{"compound": "rhombohedral GaAlO3", "space_group": "R3c, rhombohedral", "expt.": "GaAlO3 (alloy, R-3c): band gap = 6.45 eV (film, XPS energy-loss onset)", "method": "hybrid DFT (HSE06)", "computed band-gap energy [eV]": 5.88}
{"compound": "Ca2Ta2O7", "space_group": "P21", "method": "DFT (r2SCAN)", "computed band-gap energy [eV]": 3.93}
{"compound": "La3Ga5HfO14", "space_group": "P321", "method": "DFT (r2SCAN)", "computed band-gap energy [eV]": 4.52}
{"compound": "rhombohedral Na9RhSi6O18", "space_group": "R3c, rhombohedral", "method": "r2SCAN+rVV10", "computed band-gap energy [eV]": 2.73}
{"compound": "monoclinic Rh8ZnSi3", "space_group": "Pm, monoclinic", "method": "DFT (r2SCAN)", "computed band-gap energy [eV]": 0.00}
{"compound": "monoclinic BiRuO4", "space_group": "P21/c, monoclinic", "method": "r2SCAN+U", "computed band-gap energy [eV]": 0.87}
{"compound": "hexagonal Na3TaNb2O6", "space_group": "P63/mmc, hexagonal", "method": "DFT (r2SCAN)", "computed band-gap energy [eV]": 1.63}
{"compound": "BeSiP2", "space_group": "I-42d", "method": "hybrid DFT (HSE06)", "computed band-gap energy [eV]": 1.87}